Simulation summary

At the HSE06@PBE level, TlSe-type InTlS2 shows a calculated electronic band gap of 1.42 eV. In the lab, InTlS2 (C2/c) shows a band gap of 2.2 eV (indirect).

At the DFT-PBE level, a Se-on-N substitution in ferroelectric NaNO2 (1/8 substitution) shows a total magnetization of the cell of 1 Bohr magnetons and a largest on-site spin moment of 0.470 Bohr magnetons.

According to DFT-PBE, a neutral vacancy on the Ta sublattice in NbTaO5 (P21/m, No. 11) (28-atom cell, chemical potentials of the pure elements) has a formation energy of 13.28 eV.

According to EAM (force field), PdCoFe2(110) surface (P4/mmm, No. 123) (thickness t = 5.7 Å) has an E_surf of 1.74 J m⁻².

At the DFT-PBE level, Al2Li2SiGe3O12 (P1, No. 1) shows a D_calc of 3.892 g/cm^3, an average distance from each atom to its closest neighbor of 1.765 Å, a cell parameter a of 5.436 Å, a unit-cell parameter b of 6.524 Å, a c of 6.582 Å and an average bond length from Ge to its 4 closest atoms of 1.769 Å.

According to DFT-PBE, a Pb-on-Al substitution (next to 8 Al and 4 Mg) in Al3Mg (Cmmm, No. 65) (1/24 substitution) has a N(E) within ~0.4 eV of E_F of 0.350 states/eV per atom.

At the PBE+D2 level, the (0001) surface of ilmenite-type LiNbO3 (R-3) (18.9 Å film) shows a VBM depth below vacuum of 6.72 eV.

According to DFT-r2SCAN, the (010) surface of Hf4NbC3N2 (Imm2) (4.5 Å film) has an E_surf of 1.90 J m⁻².

According to DFT-r2SCAN, a P-on-Se substitution (site 5 of 5) in ordered Cd0.2Zn0.8Se (Cm, No. 8) (1/15 substitution) (remark: doubtful: the moment doesn't fit the electron count, so bands are partly filled on this k-mesh) has a calculated largest energy gap near the Fermi level of 1.109 eV and a calculated energy gap between occupied and unoccupied states of 0.000 eV. In the lab, Cd0.2Zn0.8Se (alloy, zincblende, F-43m) shows a band gap of 2.37 eV (film, 300 K, spectroscopic ellipsometry).

According to DFT-PBEsol, Sn2ZnNa6(010) surface (C2/m, No. 12) (thickness t = 5.4 Å) has an average distance from each atom to its closest neighbor of 2.844 Å, a film thickness (nucleus to nucleus) of 3.278 Å and a minimum interatomic distance of 2.546 Å.

According to DFT-PBEsol, AlScGaInO6 (R3, No. 146) has an E_f of -2.56 eV/atom.

According to r2SCAN+D3(BJ), a Cl-on-Se substitution (next to 3 Hf) in ordered Hf0.5Ti0.5Se2 (P-3m1, No. 164) (Cl doping level: 6.25%) has a N(E) within ~0.4 eV of E_F of 0.343 states/eV per atom.

At the DFT (LDA) level, SnGe4STe4(010) surface (Cm, No. 8) (thickness t = 4.2 Å) shows a VBM depth below vacuum of 5.01 eV.

According to DFT-PBEsol, the (110) surface of Ir4ZnAlB4 (C2/m) (5.7 Å film) has a calculated electronic band gap of 0.00 eV.

According to DFT-PBE, a (110) thin film of Sn (around 10 angstroms thick, outermost tin swapped out for germanium) has an average distance from each atom to its closest neighbor of 2.874 Å, a thickness between the outermost atoms of 7.806 Å and a nearest-neighbor distance between a substituted site and the rest of the film of 2.805 Å.

According to DFT-PBE, ferroelectric TaLiO3(11-20) surface (R3c, No. 161) (thickness t = 10.4 Å) has an E_surf of 1.11 J m⁻².